Computed values

Crystal & Space group & experimental value & Method & Atomic volume [Å3/atom] \\
\hline
monoclinic ordered Hf0.5Ti0.5O2 & No. 7 & - & PET-OMat-S (machine-learned potential) & 11.0 \\
Cd2HfSnO6 & Cm & - & revPBE & 14.7 \\
CsH2AsO4 & P21/m & CsH2AsO4 (Fdd2): volume = 15.72 Å³/atom (diffraction) & r²SCAN+rVV10 & 14.8 \\
orthorhombic Cu3VSe2S2 & No. 35 & - & GGA-PBEsol & 19.9 \\
tetragonal AgSbO3 & No. 127 & AgSbO3 (Fd-3m): volume = 13.44 Å³/atom (298 K, diffraction) & LDA & 12.0 \\
rhombohedral Ta3C2N & No. 155 & - & r²SCAN & 11.2 \\
orthorhombic ordered Hf0.5Ti0.5N & No. 59 & - & SevenNet-0 (machine-learned potential) & 10.7 \\
tetragonal Ni3Fe & No. 139 & Ni3Fe (Pm-3m): volume = 11.14 Å³/atom (diffraction) & EAM (force field) & 10.5 \\